Calculated properties

Experimentally, Ca4OSb2 (I4/mmm) has a volume of 25.53 Å³/atom (diffraction). According to SevenNet-l3i5 (machine-learned potential), anti-Ruddlesden-Popper Ca₄OSb₂ has a V/N of 25.9 Å³/atom.

At the DFT-LDA level, Ga₂SSe₃Tl₂ (P3m1) shows a V/N of 25.6 Å³/atom.

As measured, O3PbSn (Fd-3m) at ambient pressure has a volume of 15.39 Å³/atom (diffraction). According to DFT (PBE), cubic perovskite O₃PbSn (under 3 GPa) has a V/N of 14.0 Å³/atom.

Measurements on SbTa3 (Pm-3n) find a volume of 18.24 Å³/atom (diffraction). At the SevenNet-l3i5 (machine-learned potential) level, A15 SbTa₃ shows a V/N of 18.6 Å³/atom.

At the TPSS level, GeO₈Si₂Sn (Imm2) (under 10 GPa) shows a V/N of 9.1 Å³/atom.

At the MACE-MPA-0 (machine-learned potential) level, AlCuReZn (P4mm) (under 8 GPa) shows a V/N of 13.3 Å³/atom.

As measured, W (Im-3m) has a volume of 15.85 Å³/atom (298 K, diffraction). At the DFT-LDA level, W (Im3̄m) shows a V/N of 15.4 Å³/atom.

At the DFT (PBE) level, GeSiTaZr (Pmmm) (under 4 GPa) shows a V/N of 17.1 Å³/atom.